Calculated properties

When strontium rhodium platinum silicide (Sr₂RhPt₃Si₄) (P-4m2) is calculated with HSE06, the cell volume per atom is 17.8 Å^3/atom. We ran SevenNet-0 (machine-learned potential) on strontium copper oxide (Sr₂Cu₃O₅) (Cmmm) (+0.8% strain applied along the [100] axis) and found that its cell volume per atom is 13.6 Å^3/atom. When the Pd-Ni compound Pd₃Ni₁₃ (P-6m2) (at p = 10 GPa) is calculated with r²SCAN, the cell volume per atom is 11.0 Å^3/atom. We ran SevenNet-0+D3(BJ) (machine-learned potential) on Lu2ScAlO6 (C2/m) and found that its cell volume per atom is 11.0 Å^3/atom. We ran PET-OMat-S (machine-learned potential) on YCrFeCoC (Pmmm) (biaxially strained by -3% in the (001) plane) and found that its cell volume per atom is 12.1 Å^3/atom. We ran r²SCAN on the Ca-Mg-Ni-Al compound Ca₂MgNi₄Al₃ (P-4m2) and found that its cell volume per atom is 17.2 Å^3/atom. When cesium indium bismuth sulfide (Cs₂In₂Bi₂S) (I4/mmm) is calculated with PET-MAD-S 1.6 (machine-learned potential), the cell volume per atom is 39.2 Å^3/atom. When silicon arsenide (Pnnm) (at p = 8 GPa) is calculated with LDA, the cell volume per atom is 17.7 Å^3/atom. When the Fe-Al-Pb compound FeAlPb (I4mm) is calculated with SCAN, the cell volume per atom is 18.8 Å^3/atom. We ran MACE-MPA-0 (machine-learned potential) on barium hafnium oxide (Ba₅Hf₄O₁₃) (I4/mmm) and found that its cell volume per atom is 15.6 Å^3/atom. We ran HSE06 on bismuth gallium aluminum nitride (BiGa₂AlN₄) (C2) and found that its cell volume per atom is 13.0 Å^3/atom. We ran PBEsol on MgCuSb (P63/mmc) and found that its cell volume per atom is 20.0 Å^3/atom. Experiment gives MgCuSb (F-43m) a volume of 19.55 Å³/atom (diffraction).